First-principles data

CHGNet 0.3.0 (machine-learned potential) predicts that Si2CGe (Pmc21) (-1.5% biaxial strain in the (100) plane) (remark: doubtful: it relaxed to a cell whose proportions differ from the given one's by over 8%) has a volume per atom of 14.7 Å3/atom. PBEsol gives MgTe (F-43m) a volume per atom of 33.3 Å3/atom. Measurements on MgTe (P63mc) find a volume of 32.42 Å³/atom (diffraction). PBEsol gives Ga2AlPS3 (Cm) a volume per atom of 21.1 Å3/atom. PET-OMAD-S (machine-learned potential) predicts that ZnCs2CdF6 (P4/mmm) (at 3 GPa) has a volume per atom of 15.7 Å3/atom. PBEsol predicts that MnCu5As (P4/mmm) (at 20 GPa) has a volume per atom of 11.8 Å3/atom. HSE06+D3 predicts that SbN2F5 (Immm) (remark: doubtful: two programs disagree under rev-vdW-DF2) has a volume per atom of 17.5 Å3/atom. PBEsol predicts that ZnZrO3 (R3c) has a volume per atom of 11.6 Å3/atom. PET-MAD-S 1.6 (machine-learned potential) gives La3IrNi2Pb3 (P-62m) (-1.5% biaxial strain in the (0001) plane) a volume per atom of 23.5 Å3/atom. LDA predicts that CaH2 (P4/nmm) has a volume per atom of 11.2 Å3/atom. In experiments on CaH2 (Pnma), the volume is 12.23 Å³/atom (293 K, diffraction). r2SCAN gives SrMg2Nb2O8 (R3m) a volume per atom of 13.9 Å3/atom. HSE06 predicts that MgSc4Al5 (P4/mmm) (-1.5% biaxial strain in the (001) plane) has a volume per atom of 19.0 Å3/atom. CHGNet 0.3.0 (machine-learned potential) gives CuNb2O6 (P42/mnm) a volume per atom of 11.8 Å3/atom. In the lab, CuNb2O6 (Pbcn) shows a volume of 11.26 Å³/atom (diffraction).